Computed values

r²SCAN predicts that HgZnTe$_2$ (mercury zinc telluride) (R3m, rhombohedral) ([1$\bar{1}$00]–[0001] shear strain: +4.5%) has a mean distance to the closest neighbouring atom of 2.711 angstrom, a shortest Hg–X distance (X in the first shell) of 2.799 angstrom and a longest Hg–neighbour distance in the first coordination sphere of 2.826 angstrom. r²SCAN predicts that Ga$_2$AlAs$_3$ (gallium aluminum arsenide) (P6$_3$mc, hexagonal) has a formation enthalpy of -0.50 eV/atom. GGA-PBE gives Co$_2$Ti$_4$Si$_2$Ge$_3$ (Ibam, orthorhombic) a formation enthalpy of -0.56 eV/atom. SevenNet-0 (machine-learned potential) gives Mn$_3$CuZn$_4$ intermetallic (Im$\bar{3}$m, cubic) ((111) biaxial strain, ε = -1%) an energy difference ΔE with respect to the unstrained lattice of 1.355 meV per atom and a mean in-plane stress (negative in compression) of -1.533 GPa. GGA-PBE predicts that Sc$_3$InN$_4$ (scandium indium nitride) (R$\bar{3}$m, rhombohedral) ((0001) biaxial strain, ε = +1.6%) has an electron effective mass m* of 0.45 m_e. GGA-PBEsol gives Ag$_3$In$_3$SnSb (silver indium tin antimonide) (Pmm2, orthorhombic) (-2.4% strain applied along the [010] axis) (remark: doubtful) an energy difference ΔE with respect to the unstrained lattice of 3.361 meV per atom. HSE06@PBE gives alpha-cristobalite GeO$_2$ (P4$_1$2$_1$2, tetragonal) ((110) biaxial strain, ε = -0.8%) a computed minimum direct energy gap of 5.299 eV. Experiment gives unstrained GeO2 (rutile, P42/mnm) a band gap of 4.68 eV (10 K, optical absorption). GGA-PBEsol gives Mg$_2$Zn$_3$S$_4$Se (R3m, rhombohedral) an electron effective mass m* of 0.18 m_e. r²SCAN predicts that HgZn3S4 (P3m1) (+0.75% biaxial strain in the (0001) plane) has a computed energy band gap of 1.12 eV. GGA-PBEsol predicts that a 2D slab of MnBi$_2$S$_4$ (manganese bismuth sulfide) has a highest spin moment of any atom of 4.151 μ_B. GGA-PBE predicts that YLuSe2F2 (R-3m) ((0001)-plane biaxial strain: +1.6%, cell clamped out of plane) has a wavenumber of the lowest-lying optical phonon at the Brillouin zone centre (negative if imaginary) of 40.13 1/cm and an orientationally averaged electronic relative permittivity ε$_r$,∞ of 5.450. LDA gives Zn$_2$SbBr (P3m1, trigonal) an average volume per atom of 27.1 Å³/atom. HSE06@PBE predicts that W2Mo2SSe7 (Pm) (+1.5% biaxial strain in the (001) plane) has a computed energy band gap of 1.32 eV. PET-MAD-S 1.6 (machine-learned potential) predicts that Y$_2$Ni$_2$SiTe (R3m, rhombohedral) ((0001) biaxial strain, ε = -3%) has an energy difference ΔE with respect to the unstrained lattice of 15.16 meV per atom and a mean in-plane stress (negative in compression) of -3.780 GPa. PET-OMAD-S (machine-learned potential) predicts that ScInO$_2$Se (P2/m, monoclinic) (at a pressure of 10 GPa) has an average volume per atom of 15.1 Å³/atom. GGA-PBEsol gives pyrochlore La2Ti2O7 (Fd-3m) a hole eff. mass (directional harmonic avg.) of 0.648 m_e.